When Al₂Hf₄SiGe₃ in Cm is calculated with SOGGA, the average volume per atom is 17 A^3/atom. We ran HSE06 on GaAu₂Mn in Fm3̄m (-1.2% uniaxial strain along [110]) and found that its net magnetization is 1.1 μB/atom. When GeBi₂S₄ in R3̄m is calculated with rVV10, the average electron effective mass is 0.22 m0. We ran r2SCAN on Al₃Mo₈B in P422 and found that its average volume per atom is 15 A^3/atom. We ran r2SCAN+D3(BJ) on WSTe in R3m (at 3 GPa) and found that its calculated minimum direct band gap is 1.641 eV. When Ga5P4Sb in Cm is calculated with r2SCAN, the average volume per atom is 22 A^3/atom. We ran r2SCAN on MnKSe₂ in I4̄m2 (on the lattice of KMnTe2) (remark: doubtful: it relaxed to a cell whose proportions differ from the given one's by over 8%) and found that its lowest Γ-point phonon frequency excluding acoustic modes (imaginary reported as negative) is 30.48 cm⁻¹. When PtSr₂Ge in Amm2 is calculated with rev-vdW-DF2, the formation enthalpy is -0.7 eV atom⁻¹. We ran LDA on Ga₄AsBi₃ in I4̄2m and found that its average volume per atom is 28 A^3/atom. We ran sX-LDA on CdScAsS in R3m and found that its calculated bandgap is 1.9 eV. We ran MACE-MPA-0 (machine-learned potential) on Y6InBiCO in F-43m and found that its incompressibility is 70 GPa. We ran r2SCAN on AlTa₈ in I4/mmm (+1% biaxial strain in the (001) plane) (remark: without LO-TO splitting) and found that its highest Γ-point phonon frequency is 299 cm⁻¹. When Ni₂YSi₂ in I4/mmm (+1% biaxial strain in the (110) plane) is calculated with r2SCAN, the D(E) averaged from about 0.2 eV below to about 0.2 eV above E_F is 0.604 states/eV per atom, the energy difference ΔE with respect to the unstrained lattice is 2.399 meV atom⁻¹ and the mean biaxial stress (tension positive) is 2.411 GPa. We ran PET-OMat-S (machine-learned potential) on SrLiP in R3̄m and found that its formation enthalpy is -0.9 eV atom⁻¹. When Ca2ZnO3 in Immm (on the lattice of Sr2ZnO3) is calculated with LDA, the lowest Γ-point phonon frequency excluding acoustic modes (imaginary reported as negative) is -162.3 cm⁻¹. When SrPtGe3 in I4mm (+2.4% uniaxial strain along [001]) is calculated with r2SCAN, the length of lattice vector a is 4.476 Å, the cell length c is 10.35 Å, the calculated density is 8.015 g/cc, the average distance from each atom to its closest neighbor is 2.668 Å, the shortest center-to-vertex distance in the Pt coordination polyhedron is 2.497 Å and the longest Pt–neighbour distance in the first coordination sphere is 2.514 Å. Experiment gives unstrained SrPtGe3 (I4mm) a = 4.486, c = 10.136 Å (X-ray powder diffraction).